Crystal & Symmetry & System & experimental value & Method & Result \\
\hline
trigonal NbZr$_{2}$N$_{3}$ & P$\bar{3}$m1, #164 & - & - & DFT (PBEsol) & ΔE$_{f}$ -1.7 eV atom⁻¹ \\
trigonal Cd$_{2}$PI & P3m1, #156 & +2% uniaxial strain along [11-20] & - & DFT (PBEsol) & mean atomic volume 31 Å³ per atom \\
tetragonal Ti$_{2}$ZrN$_{2}$O & I4mm, #107 & +1.5% biaxial strain in the (100) plane & - & r2SCAN meta-GGA & electronic density of states near the Fermi level (within about 0.2 eV) 0.477 states/eV per atom; E$_{strained}$ − E$_{unstrained}$ 5.829 meV per atom; mean in-plane stress (negative in compression) 5.753 GPa \\
K2LiVS4 & Fddd & - & - & PET-MAD-S 1.6 (machine-learned potential) & mean atomic volume 26 Å³ per atom \\
tetragonal Ge$_{2}$SiN$_{4}$ & I$\bar{4}$2d, #122 & - & - & MACE-MPA-0+D3(BJ) (machine-learned potential) & mean atomic volume 11 Å³ per atom \\
monoclinic RhCoLi$_{2}$O$_{4}$ & C2/m, #12 & - & - & HSE03 & calculated direct gap E$_{g}$,dir 2.912 eV \\
monoclinic V$_{3}$HfO$_{8}$ & P2/m, #10 & - & - & DFT (PBE) & density 5.878 g/cm³; average nearest-neighbor distance ⟨d$_{NN}$⟩ 1.945 angstrom; lattice parameter along the a axis 4.653 angstrom; length of lattice vector b 2.982 angstrom; cell parameter along the c axis 9.353 angstrom; β angle of the conventional unit cell 90.31 ° \\
FeCo2NiB2 & Cm & +2% biaxial strain in the (001) plane & - & DFT (PBE) & lattice parameter along the a axis 7.169 angstrom; length of lattice vector b 4.296 angstrom; cell parameter along the c axis 5.019 angstrom; density 7.805 g/cm³; average nearest-neighbor distance ⟨d$_{NN}$⟩ 2.083 angstrom; smallest first-neighbour distance of nickel 2.165 angstrom \\
Ni & - & - & volume = 10.94 Å³/atom (293 K, diffraction) & r2SCAN meta-GGA & mean atomic volume 11 Å³ per atom \\
orthorhombic ordered Hf$_{0.75}$Ti$_{0.25}$B & Cmmm, #65 & - & - & DFT (PBEsol) & mean atomic volume 13 Å³ per atom \\
ferroelectric CsH$_{2}$PO$_{4}$ & - & - & CsH2PO4 (P21/m): formation enthalpy = -374 kcal/mol (298 K) & MACE-MPA-0 (machine-learned potential) & ΔE$_{f}$ -2.0 eV atom⁻¹ \\
ScGe2SbTe5 & P3m1 & - & - & HSE06 hybrid DFT & calculated band gap E$_{g}$ 0.6 eV \\